Calculated properties

DFT (PBEsol) gives Hg2SSe in P-4m2 (remark: without LO-TO splitting) an ω_max(Γ) of 227 1/cm.
MACE-MPA-0 (machine-learned potential) predicts that ScNbGa2 in Pmmm (remark: without LO-TO splitting) has an ω_max(Γ) of 214 1/cm.
BLYP gives a 2D form of Sb2Te3 (antimony tritelluride) (remark: without LO-TO splitting) an ω_max(Γ) of 155 1/cm.
DFT (LDA) gives L10 TiGa in P4/mmm (remark: without LO-TO splitting) an ω_max(Γ) of 281 1/cm.
RPBE predicts that CdCO3 (cadmium carbonate) in R-3c (on the lattice of MgCO3) (remark: without LO-TO splitting) has an ω_max(Γ) of 1505 1/cm.
SCAN predicts that zincblende boron phosphide in F-43m (+3% biaxial strain in the (001) plane) (remark: without LO-TO splitting) has an ω_max(Γ) of 802 1/cm. In experiments on unstrained BP (zinc blende, F-43m), the highest zone-centre phonon is 794 cm⁻¹ (300 K, Raman scattering).
PET-OMat-S (machine-learned potential) predicts that Li18Sn5Si3 in P3m1 (remark: without LO-TO splitting) has an ω_max(Γ) of 417 1/cm.
DFT (PBEsol) predicts that a 2D form of CdI2 (cadmium(II) iodide) (remark: without LO-TO splitting) has an ω_max(Γ) of 148 1/cm.
PET-OMAD-S (machine-learned potential) gives PtAu in P4/mmm (-1% biaxial strain in the (110) plane) (remark: without LO-TO splitting) an ω_max(Γ) of 179 1/cm.
DFT (PBE) predicts that cubic zinc(II) sulfide (-1.2% biaxial strain in the (001) plane) (remark: without LO-TO splitting) has an ω_max(Γ) of 267 1/cm. In experiments on unstrained ZnS (F-43m), the highest zone-centre phonon is 277 cm⁻¹ (Raman scattering at room temperature).
EAM (force field) gives B2 MgPd (+2% uniaxial strain along [001]) (remark: without LO-TO splitting) an ω_max(Γ) of 286 1/cm.
DFT (PBE) gives Pb7SnS4Se4 in Cmmm (remark: without LO-TO splitting) an ω_max(Γ) of 205 1/cm.
GFN1-xTB (tight binding) gives GeSi2 in C2/m (remark: without LO-TO splitting) an ω_max(Γ) of 436 1/cm.
DFT (r2SCAN) predicts that In2GaP3 in Imm2 (+2.25% shear strain between [010] and [001]) (remark: without LO-TO splitting) has an ω_max(Γ) of 366 1/cm.
PET-OMAD-S (machine-learned potential) gives α-magnesium metal (+1.5% biaxial strain in the (10-10) plane) (remark: without LO-TO splitting) an ω_max(Γ) of 237 1/cm. In the lab, unstrained Mg (hcp, P63/mmc) shows a highest zone-centre phonon of 7.23 THz (290 K, Γ3+ mode, from force-constant fit to measured phonon data).
PET-OMat-S (machine-learned potential) predicts that PtCo2Si6 in Immm (remark: without LO-TO splitting) has an ω_max(Γ) of 396 1/cm.
PET-OMat-S (machine-learned potential) predicts that MnCoPd in I4mm (remark: without LO-TO splitting) has an ω_max(Γ) of 237 1/cm.
rigid-ion Morse (force field) gives Ca3Zn2O5 in R-3m (remark: without LO-TO splitting) an ω_max(Γ) of 667 1/cm.
MACE-MPA-0 (machine-learned potential) predicts that Mg2HgIn2Bi in Pm (remark: without LO-TO splitting) has an ω_max(Γ) of 176 1/cm.
revPBE+D3 predicts that zincblende gallium(III) nitride in F-43m (+2.4% uniaxial strain along [001]) (remark: without LO-TO splitting) has an ω_max(Γ) of 576 1/cm. Experimentally, unstrained GaN (F-43m) has a highest zone-centre phonon of 552 cm⁻¹.
PET-OMAD-S+D3(BJ) (machine-learned potential) predicts that As3Sb in Pm (at 1 GPa) (remark: without LO-TO splitting) has an ω_max(Γ) of 205 1/cm.
PET-MAD-S 1.6 (machine-learned potential) predicts that Cu3CSe in Amm2 (remark: without LO-TO splitting) has an ω_max(Γ) of 583 1/cm.
DFT (PBE) predicts that rock-salt ScS in Fm-3m (remark: without LO-TO splitting) has an ω_max(Γ) of 304 1/cm.
DFT (PBEsol) predicts that K5CuSb2 in R-3m (-2.4% biaxial strain in the (0001) plane) (remark: without LO-TO splitting) has an ω_max(Γ) of 245 1/cm.